Task: estimate the r²SCAN+D4 result for CsKRb$_{2}$Ag$_{4}$Te$_{4}$ (I4mm).
Answer: average volume per atom 32.6 Å³ per atom

Q: What does PET-OMat-S (machine-learned potential) give for MgZrN$_{2}$ (R-3m) (-3% biaxial strain parallel to (0001))?
A: The average volume per atom is 11.1 Å³ per atom.

Q: What does DFT-r2SCAN give for Mg$_{2}$NiZn (Fm-3m)?
A: The average volume per atom is 15.3 Å³ per atom.

Task: estimate the DFT-PBEsol result for Ag$_{2}$GeSeTe$_{2}$ (Cmc2$_{1}$).
Answer: average volume per atom 28.4 Å³ per atom

Q: What does DFT-HSE06 give for delafossite ScCuO$_{2}$ (R-3m) (+1% biaxial strain parallel to (11-20))?
A: The average volume per atom is 12.9 Å³ per atom.
Experimentally, unstrained ScCuO2 (R-3m) has a volume of 12.75 Å³/atom (diffraction).

Q: What does DFT-r2SCAN give for Sn3GeO8 (P-4m2)?
A: The average volume per atom is 12.8 Å³ per atom.

Q: What does r²SCAN+SOC give for Pt$_{3}$RhCu$_{2}$Al$_{6}$ (I4mm)?
A: The average volume per atom is 13.7 Å³ per atom.

Task: estimate the DFT-HSE06 result for BaHfN$_{2}$ (P4/nmm).
Answer: average volume per atom 17.9 Å³ per atom

Q: What does DFT-r2SCAN give for Mg$_{2}$CuN$_{2}$ (C2/m)?
A: The average volume per atom is 12.6 Å³ per atom.

Task: estimate the r²SCAN+SOC result for RuPtAgAl$_{3}$ (Amm2).
Answer: average volume per atom 14.8 Å³ per atom

Task: estimate the SevenNet-l3i5+D3(BJ) (machine-learned potential) result for AgBiOSe (P4/nmm).
Answer: average volume per atom 18.7 Å³ per atom

Q: What does ωB97X give for cesium lead bromide (R-3c) (-3% biaxial strain parallel to (0001))?
A: The average volume per atom is 41.0 Å³ per atom.
As measured, unstrained CsPbBr3 (Pnma) has a volume of 39.83 Å³/atom (diffraction).